DFT results

Calculations on HfMn6GaGe5 (P6mm) with r²SCAN yield a theoretical Eg of 0.0 eV.
Calculations on Sr7Ti6Ir2NbO24 (P1) with r²SCAN yield a modulus of elasticity in shear of 83 GPa and a modulus of elasticity in tension of 214 GPa.
With r²SCAN+U, we obtain for Ni2SnO4 (Fd-3m) a ρ of 6.38 g/cm³ and an energy relative to competing phases of 65 meV/atom.
With r²SCAN, we obtain for Ni3AlO6 (P-3m1) (remark: the magnetic order is undecided) a maximum magnetic moment on an individual atom of 1.62 μB, a magnetisation μ0M of 0.36 T, a magnitude of the spin polarisation P at the Fermi energy of 100 % and a min(E_non-FM) − EFM of 1 meV per magnetic atom.
Calculations on Ba(IO3)2·H2O (C2/c) with G0W0@r²SCAN yield a theoretical G0W0 band gap of 6.29 eV.
Calculations on SrCuO2(O2) (P-1) with r²SCAN+U+rVV10 yield a formation enthalpy of -1.3 eV/atom.
Calculations on BaLa2O4 (Pnma) with r²SCAN yield a K0 of 88 GPa.
With r²SCAN, we obtain for Sc2VPd9 (P4/mmm) a ρ of 9.95 g/cm³, an energy relative to competing phases of -2 meV/atom, a crystal binding energy relative to isolated atoms of 4.81 eV/atom and a DOS at the Fermi level of 0.43 per eV per atom.
Calculations on Ni9Pt2Sb (P4/mmm) with r²SCAN yield a formation enthalpy of -0.1 eV/atom.
Calculations on NaCu4Sb2 (R-3m) with r²SCAN yield a formation enthalpy of -0.1 eV/atom.
Calculations on Hf3GeN (Cmcm) with GGA-PBEsol yield a total magnetic moment per atom of 0.0 μB per atom.
With r²SCAN+rVV10, we obtain for PrRh2Zn9 (I4_1/amd) (remark: 4f moments left out) a total magnetic moment per atom of 0.0 μB per atom.
Calculations on LiGaO2 (lithium metagallate) (Pna2_1) with r²SCAN, without spin-orbit coupling, over all directions yield an electron effective mass of 0.42 m_e.
Calculations on Cu2CdSnTeSe3 (Cm) with the study of doping limits (r²SCAN+rVV10, against HSE06's band edges) yield an n-type doping limit (E_CBM − EF) of 0.10 eV, a p-type pinning energy relative to the VBM of 0.02 eV and a minimum of the electron and hole doping limits of 0.02 eV.
With GGA-PBEsol, we obtain for Mg31Ru32SiP32 (Cm) a ρ of 6.00 g/cm³, an energy relative to competing phases of 17 meV/atom and a DOS at the Fermi level of 0.41 per eV per atom.
With r²SCAN, we obtain for the (0001) surface plane of V5CAs3 (P6_3/mcm) a vacuum work function of 4.2 eV.
With r²SCAN, we obtain for the (112) surface of Ni8ZnSi2 (Immm) (no spin) a surface formation energy of 2.2 J/m².
Calculations on ScGaO3 (C2/m) with r²SCAN+rVV10 yield a CB to CB+1 separation ΔE at the CBM k-point of 0.57 eV, a minimum splitting between the top two valence bands near the VBM of 0.21 eV, a mh* along the lightest direction of 1.40 m_e, an effective hole mass mh* along the direction of largest mass of 9.64 m_e, a depth of the highest opposite-spin valence state below the valence band maximum of 0.00 eV and an energy separation to the next band at the valence band maximum of 0.27 eV.
With r²SCANh, we obtain for Ca23ZnTi4O32 (Cmmm) a total magnetic moment per atom of 0.0 μB per atom.
With r²SCAN, we obtain for the (101) surface plane of kesterite AgCuZnSnSe4 (remark: on the Se side of (101), next to Se and Zn) a dissociation barrier of adsorbed H2 (r2SCAN) of 0.90 eV, a kinetic barrier to dissociative adsorption of H2 gas with the r2SCAN meta-GGA of 0.837 eV, a r2SCAN energy of H2 fragments coadsorbed on neighboring sites of 0.74 eV and a H2 dissociation TS energy (r2SCAN) of 0.84 eV.
Calculations on the (102) surface plane of Pb2InI5 (I4/mcm) with r²SCAN+rVV10 yield a surface formation energy of 0.2 J/m².
With GGA-PBEsol, we obtain for HfZr2C2 (C2/m) a total magnetic moment per atom of 0.0 μB per atom.
With r²SCAN, we obtain for the (102) surface plane of Y2AgCd (P4/mmm) a vacuum work function of 3.5 eV.
With r²SCAN, we obtain for NaMg2Si3O8(OH) (P-1) a formation enthalpy of -2.8 eV/atom.
With r²SCAN, we obtain for the (0001) surface plane of AlB2 (aluminium diboride) (P6/mmm) a vacuum work function of 4.8 eV.
Calculations on Ag on Cd's site in CdIn2SiAs4 (I-42m) with the study of a defect (r²SCAN+rVV10, against HSE06's band edges) yield a defect formation energy for a midgap Fermi level, minimized over the allowed atomic chemical potentials of 0.68 eV.
With r²SCAN, we obtain for Ba2IrO4 (I4/mmm) (remark: the magnetic order is undecided) a maximum magnetic moment on an individual atom of 0.41 μB, a magnetisation μ0M of 0.10 T, a magnitude of the spin polarisation P at the Fermi energy of 35 % and a min(E_non-FM) − EFM of 0.0 meV per magnetic atom. When Ba2IrO4 (I4/mmm) is measured, the ordered moment is 0.34 μB (for Ir, muon spin rotation).
With r²SCAN, we obtain for VPd6Cd (P4/mmm) a ρ of 10.99 g/cm³, an energy relative to competing phases of -22 meV/atom, a crystal binding energy relative to isolated atoms of 4.11 eV/atom and a DOS at the Fermi level of 0.62 per eV per atom.
Calculations on interstitial F in HfTi2C3 (Immm) with r²SCAN (remark: with one C atom pushed out of its site) yield a relaxation volume of one F interstitial of 10.1 Å^3.
With PET-MAD, we obtain for the (20-1) surface plane of V5Te4 (C2/m) a machine learning force field (MLFF) energy of nondissociative H2 adsorption at MLFF-relaxed geometries of -0.18 eV.
With r²SCAN, we obtain for monoclinic potassium chlorostannate a modulus of elasticity in shear of 5 GPa and a modulus of elasticity in tension of 13 GPa.
With r²SCAN, against HSE06's band edges, we obtain for Na on Ca's site in calcium ferrite-type CaAl2O4 (Pnma) an acceptor charge transition level referenced to the VBM of 1.26 eV and a deepest defect energy level (above the VBM or below the CBM, whichever is closer) of 1.26 eV.